| crystal | space group | case | experiment | theory | mean atomic volume [Å³/atom] |
|---|---|---|---|---|---|
| Sr2AuAs | R-3m | - | - | r2SCAN | 32.5 |
| MgHfRuPt | F-43m | - | - | PBEsol | 15.9 |
| LaPt2GaGe | I4mm | - | - | HSE06 | 19.7 |
| Au3PSSe3 | Cm | - | - | r²SCAN+D4+SOC | 23.2 |
| SnSe2 | I4/mcm | - | SnSe2 (P-3m1): volume 25.74 Å³/atom (diffraction) | SevenNet-l3i5 (machine-learned potential) | 26.6 |
| TiAg | Pmma | - | TiAg (P4/mmm): volume 17.17 Å³/atom (diffraction) | SevenNet-l3i5 (machine-learned potential) | 17.1 |
| SrMg3S4 | P4/mmm | - | - | r2SCAN | 20.6 |
| Co2AlSi | Fm-3m | - | - | MACE-MPA-0 (machine-learned potential) | 10.8 |
| LaHf3 | P-6m2 | - | - | SevenNet-l3i5 (machine-learned potential) | 25.4 |
| BFCl2 | Cmcm | at 3 GPa | - | rVV10 | 17.8 |
| Cd3Hg2S4Te | Imm2 | - | - | Stillinger-Weber (force field) | 26.5 |
| CsRb3Au2HCl | Pm | - | - | PET-OMat-S (machine-learned potential) | 40.4 |